[HSE12] MgScZr (P3m1) (remark: without LO-TO splitting): top zone-centre optical mode = 231 cm-1
[HSE06] BNbO4 (F-43m): volume per atom = 18.1 Å³/atom; vs experiment: BNbO4 (I41/amd): volume 8.81 Å³/atom (diffraction)
[HSEsol+SOC] HfNbV2C4 (P2/m), using the HfNbTi2C4 cell parameters: calculated electronic band gap = 0.00 eV
[PBEsol] MoWAl4 (Cmmm): lowest zone-center optical phonon frequency (negative if imaginary) = -142.1 cm-1